DFT results

crystal  space group  case  functional  result  measured
Na6HgBi5  Cmmm  -  DFT (r2SCAN)  E_form -0.37 eV/atom  -
Tl2CdGeTe4  I-42m, #121  -  r2SCAN+rVV10  lattice contribution to the thermal conductivity at 300 K, maximized over direction (Boltzmann equation, r2SCAN functional) 0.57 W m-1 K-1  -
CaMnC  P42/nnm, #134  -  DFT (r2SCAN)  maximum on-site magnetic moment 2.96 μ_B; J_s 0.00 T; unsigned degree of spin polarisation at E_F 0.00 %; energy change from FM to the most stable non-FM ordering -129 meV per magnetic atom  -
Ga2SiTe  I-42d, #122  -  r2SCANh  magnetic moment per atom 0.00 μB per atom  -
B31 nickel monosilicide  -  -  DFT (PBEsol)  calculated band gap 0.00 eV  band gap = 0 eV (a metal, no gap)
La2Zn5Sn  Cmcm, #63  -  DFT (r2SCAN)  shear modulus G 43 GPa; elastic modulus 108 GPa  -
ScO2  C2/m  -  DFT (r2SCAN)  lattice thermal conductivity along the a axis at 300 K from the Boltzmann transport equation with r2SCAN 26.32 W m-1 K-1; κ_ph(300 K) parallel to b from the Peierls–Boltzmann equation at the r²SCAN level 24.51 W m-1 K-1; κ_ph ∥ c (300 K, BTE, r2SCAN) 22.38 W m-1 K-1; MFP below which phonons contribute 50% of κ_lat at 300 K (r²SCAN, BTE) 27.0 nm; average lattice thermal conductivity κ_L at 300 K without isotope scattering (Boltzmann transport equation, r2SCAN) 24.42 W m-1 K-1; relative weight of four-phonon processes in the scattering of heat-conducting phonons at 300 K (r2SCAN Boltzmann transport) 3.8 %  -
YCrO4  I41/amd  (310) surface  DFT (r2SCAN)  surface formation energy 0.72 J/m^2  -
HfFeAl5  P4/mmm, #123  -  Meep, on r2SCAN  polarization extinction ratio (PER) of the wire grid at 193 nm 17.5 dB; transmission of the wire grid at 193 nm 34 %  -
Pt5HgP  P4/mmm, #123  (1 1 2) facet  DFT (r2SCAN)  surface formation energy 1.33 J/m^2  -
LaRhGe2  Cmcm, #63  -  DFT (r2SCAN)  ρ(300 K) for 8 nm × 8 nm wire from r2SCAN 29.7 μΩ-cm  -
Ba4Nb2WO12  R3m, #160  -  an optimally tuned hybrid (PBE-based)  tuned short-range Hartree–Fock exchange fraction 23.0 %; spread of the Wannier function used for tuning 1.44 Å²  -